DFT results

[GGA-PBE] hcp K in P63/mmc: V/N = 73.2 Å3/atom; vs measured: K (Im-3m): volume = 71.77 Å³/atom (66 K, diffraction)
[GGA-PBEsol] BiNbLi2O6 in R-3: V/N = 11.2 Å3/atom
[MACE-MPA-0 (machine-learned potential)] HgMgO2 in Amm2: V/N = 13.4 Å3/atom
[MEAM (force field)] bcc Fe in Im-3m: V/N = 11.7 Å3/atom; vs measured: volume = 11.70 Å³/atom (8 K, diffraction)
[GGA-PBEsol] IrRuO4 in P-421m: V/N = 10.4 Å3/atom
[LDA] Hf2Ag in I4/mmm: V/N = 19.3 Å3/atom
[MACE-MPA-0+D3(BJ) (machine-learned potential)] SnTiS4 in P3m1, -2% isotropic strain within the (0001) plane: V/N = 20.0 Å3/atom
[GFN1-xTB (tight binding)] SnSi5Ge6 in Cm, under uniaxial strain of -2.4% in the [100] direction: V/N = 23.5 Å3/atom
[MACE-MPA-0 (machine-learned potential)] Ni3GeSi2 in Pmm2, +1% isotropic strain within the (001) plane: V/N = 12.2 Å3/atom
[LAK] In3SbAs2 in P3m1: V/N = 32.4 Å3/atom
[SevenNet-0 (machine-learned potential)] T-CuLa2O4 in I4/mmm, +2% isotropic strain within the (001) plane: V/N = 14.0 Å3/atom; vs measured: unstrained CuLa2O4 (Cmce): volume = 13.63 Å³/atom (diffraction)
[CHGNet 0.3.0 (machine-learned potential)] TiO2 in P6222: V/N = 20.2 Å3/atom; vs measured: TiO2 (P42/mnm): volume = 10.41 Å³/atom (diffraction)